C$_2$H$_{10}$BN in P2$_1$/c, #14, pressurized to 1.5 GPa by HSE06+D3 → unit-cell edge length a 6.671 Å, cell length b 5.510 Å, c-axis length 11.42 Å, volumetric mass density 0.965 g/cm³, nearest-neighbor distance averaged over all atoms 1.114 Å, shortest C–neighbor distance in the first coordination shell 1.084 Å; vs experiment: C2H10BN (P21/c): a = 7.045, b = 5.837, c = 12.233 Å (single crystal, 150 K, single-crystal X-ray diffraction, on the paper's own axes)
PuPt in Cmcm, #63 by PBEsol → unit-cell edge length a 3.834 Å, cell length b 10.63 Å, c-axis length 4.249 Å, volumetric mass density 16.84 g/cm³, nearest-neighbor distance averaged over all atoms 2.858 Å, shortest interatomic distance involving Pt 2.830 Å
PdAuAg$_2$Sn$_6$ in P2, #3 by r2SCAN → unit-cell edge length a 5.960 Å, cell length b 6.528 Å, c-axis length 6.639 Å, volumetric mass density 8.720 g/cm³, nearest-neighbor distance averaged over all atoms 2.776 Å, interaxial angle β in the conventional cell 114.8 deg
In$_6$N$_5$As in P31m, #157, uniaxial [11$\bar{2}$0] strain of -0.8% by r2SCAN → unit-cell edge length a 6.358 Å, c-axis length 5.946 Å, volumetric mass density 6.691 g/cm³, nearest-neighbor distance averaged over all atoms 2.199 Å, shortest As–neighbor distance in the first coordination shell 2.560 Å, longest As–neighbour distance in the first coordination sphere 2.606 Å
Ba$_2$NbMoO$_6$ in Fm$\bar{3}$m, #225 by PBEsol (remark: not the ground state) → unit-cell edge length a 8.087 Å, volumetric mass density 7.026 g/cm³, nearest-neighbor distance averaged over all atoms 2.187 Å, shortest Ba–neighbor distance in the first coordination shell 2.859 Å, longest Ba–neighbour distance in the first coordination sphere 2.859 Å
ordered In$_{0.8}$Al$_{0.2}$P$_{0.8}$Sb$_{0.2}$ in R3m, #160, uniaxial [0001] strain of +1% by r2SCAN → unit-cell edge length a 4.188 Å, c-axis length 52.28 Å, volumetric mass density 4.592 g/cm³, nearest-neighbor distance averaged over all atoms 2.538 Å, shortest P–neighbor distance in the first coordination shell 2.369 Å, longest P–neighbour distance in the first coordination sphere 2.572 Å
Co$_3$PtCu$_4$ in P2/m, #10, biaxial ε$_∥$ = -1.6%, (001) plane by r2SCAN → unit-cell edge length a 5.199 Å, cell length b 2.579 Å, c-axis length 7.094 Å, volumetric mass density 10.93 g/cm³, nearest-neighbor distance averaged over all atoms 2.501 Å, shortest Pt–neighbor distance in the first coordination shell 2.579 Å
Mn$_3$Fe$_3$PtNi in P4mm, #99 by r2SCAN → unit-cell edge length a 3.789 Å, c-axis length 7.448 Å, volumetric mass density 9.104 g/cm³, nearest-neighbor distance averaged over all atoms 2.616 Å